Computed values

- LiNaIn2Se4 (space group I-4): PBEsol enthalpy of formation -0.79 eV/atom
- AgCu2In (space group F-43m), under an applied pressure of 6 GPa: PBE volume per atom 15.3 Å3/atom
- δ-molybdenum mononitride (space group P6_3mc), +1% biaxial strain parallel to (0001): LDA volume per atom 9.8 Å3/atom [expt.: unstrained MoN (P63mc): volume = 10.01 Å³/atom (diffraction)]
- Al3Ga3WO12 (space group R3), under an applied pressure of 3 GPa: PBE volume per atom 9.7 Å3/atom